{"formula": "VB2O4", "sg": "C2/c", "xc": "G0W0 from HSE06", "minimum spin-conserving direct band gap (HSE06+G0W0) [eV]": 6.13, "energy separation between spin-up and spin-down conduction band minima from one-shot GW on HSE06 [eV]": 0.00, "G0W0 quasiparticle band gap with an HSE06 starting point [eV]": 6.11, "energy separation between spin-up and spin-down valence band maxima from one-shot GW on HSE06 [eV]": 0.00}
{"formula": "orthorhombic Ca₂PdSi", "sg": "Amm2", "xc": "the RPA on formation and cohesion (on r2SCAN's orbitals)", "formation energy E_f at the RPA level [eV atom⁻¹]": -0.563, "RPA cohesive energy [eV atom⁻¹]": 3.35}
{"formula": "trigonal Th₂AsON", "sg": "P3m1", "xc": "r2SCAN", "mean atomic volume [Å^3/atom]": 19.9}
{"formula": "trigonal Ni₃AlO₆", "sg": "P-3m1", "xc": "r2SCAN", "mean atomic volume [Å^3/atom]": 9.8}
{"formula": "orthorhombic Na₃AlAs₂", "sg": "Ibam", "xc": "derived from diffusion Monte Carlo on cohesion (with LDA's fixed nodes) and from the RPA on formation and cohesion (on r2SCAN's orbitals)", "RPA underestimation of the cohesive energy [eV atom⁻¹]": 0.10}
{"formula": "cubic Mn₂RuAl", "sg": "F-43m", "xc": "r2SCAN", "magnetic moment [Bohr magnetons per atom]": 0.00}
{"formula": "cubic VCo", "sg": "Pm-3m", "xc": "r2SCAN", "formation energy from the elements [eV atom⁻¹]": -0.16}
{"formula": "orthoferrite SmFeO3", "sg": "Pnma", "xc": "r2SCAN", "bulk modulus [GPa]": 190, "experiment": "bulk modulus = 183 GPa (orthorhombic perovskite, powder, synchrotron XRD in diamond anvil cell)"}